DFT results

Within PW91, a (110) slab of cubic AgSe (F-43m) (19.0 Å thick) is found to have a workfunction of 5.8 eV.
Within vdW-DF-cx, a (110) slab of B2 RuHf (Pm-3m) (9.1 Å thick) is found to have a surface energy σ of 2.8 J/m2.
A (001) slab of cubic Fe (Fm-3m) (3.4 Å thick) was studied in GGA-PBE, where its magnetic moment per atom equals 2.6 μB/atom.
Within HSE06@PBE, a sheet of orthorhombic Hg2GeO4 (Fddd) (2 ML) is found to have a computed electronic band gap of 3.7 eV.
GaAl3SbAs3 (Amm2) was studied in HSE06 hybrid DFT (remark: doubtful: it includes the strain energy of another functional's geometry), where its formation energy referenced to the Amm2 phases of GaAl3As4 and GaAl3Sb4 equals 40.21 meV atom⁻¹.
A (110) film of SrF2 (thickness ≈ 8 Å, Ca substituted for the outermost Sr) was studied in HSE06@PBE, where its E_vac − E_CBM equals 1.0 eV.
Within revPBE+D3, c-BP is found to have a compression modulus of 164 GPa. When it is measured, the bulk modulus is 173 GPa (zinc blende, elastic measurements).
A (0001) slab of beta-Sn3N4 (8.6 Å thick) was studied in PET-OMAD-S (machine-learned potential), where its surface energy σ equals 1.7 J/m2.
A (100) slab of monoclinic TiZrO4 (C2/m) (15.2 Å thick) was studied in GGA-PBEsol, where its ionisation energy equals 6.0 eV.
A (110) slab of orthorhombic NaSi2N3 (Cmc21) (9.5 Å thick) was studied in GGA-PBEsol, where its ionisation energy equals 4.5 eV.
The (101) surface of TlSe-type TlInTe2 (I4/mcm) (5.4 Å film) was studied in PW91, where its computed lowest direct band-gap energy E_dir equals 0.966 eV.
Zr2TaSi9C12 (P31m) was studied in WC (remark: doubtful), where its near-Fermi-level density of states (DOS, window half-width ≈ 0.4 eV) equals 0.172 states/eV per atom.
Within HSE06@PBE, a (11-20) slab of w-BN (8.9 Å thick) is found to have an E_vac − E_CBM of 2.2 eV. In experiments on BN (cubic, F-43m), the electron affinity is -0.3 eV.
half-Heusler CoTiSb (F-43m) was studied in GW (G0W0@PBE), where its computed electronic band gap equals 1.4 eV.
famatinite Cu3SbS4 (I-42m) was studied in GGA-PBEsol, where its length of lattice vector a equals 5.348 Å and its cell length c equals 10.67 Å. When it is measured, a = 5.38 Å (298 K).
monoclinic AlGa4P4As (Cm) was studied in GGA-PBEsol, where its computed widest band gap in the vicinity of the Fermi level equals 1.208 eV and its computed occupied-unoccupied gap equals 1.208 eV.
Within GGA-PBEsol, the neutral carbon interstitial (C_i) in L12 InAg3 (simulation box of 32 atoms) (remark: doubtful) is found to have a near-Fermi-level density of states (DOS, window half-width ≈ 0.4 eV) of 0.294 states/eV per atom.
A (11-20) slab of trigonal VTiHfN3 (P3m1) (7.7 Å thick) was studied in GGA-PBE (remark: doubtful), where its workfunction equals 3.4 eV.
Within GGA-PBEsol, a sheet of Zr2S2TeSe is found to have a mean nearest-neighbour distance of 2.607 Å, a separation of the outermost nuclei along the surface normal of 3.781 Å, a length of lattice vector a of 7.442 Å, a b lattice parameter of 7.448 Å, an average distance from Se to its 3 nearest neighbors of 2.685 Å and an average distance from Te to its 3 nearest neighbors of 2.905 Å.
A sheet of Al3In2ScS3Te6 was studied in GGA-PBEsol, where its computed electronic band gap equals 0.0 eV.
Within GGA-PBE, the (110) surface of RbAu (Pm-3m) (14.8 Å film) is found to have an E_vac − E_CBM of 2.8 eV.
cubic AgCu3Cl4 (P-43m) was studied in PET-OMAD-S (machine-learned potential), where its Γ-point frequency of the computational cell's topmost phonon branch equals 242.8 cm⁻¹ and its formation energy referenced to the F-43m phases of CuCl and AgCl equals 6.438 meV atom⁻¹.
Within GGA-PBE, a (100) slab of monoclinic Ga2TaScSi2 (C2) (6.7 Å thick) (remark: doubtful: the cell's symmetry or starting geometry may have kept it from a lower structure) is found to have a mean nearest-neighbour distance of 2.615 Å, a geometric slab thickness excluding atomic radii of 4.773 Å and a shortest interatomic distance d_min of 2.492 Å.
A (10-10) slab of hexagonal TiSe (P63/mmc) (11.6 Å thick) was studied in optB88-vdW, where its workfunction equals 4.1 eV.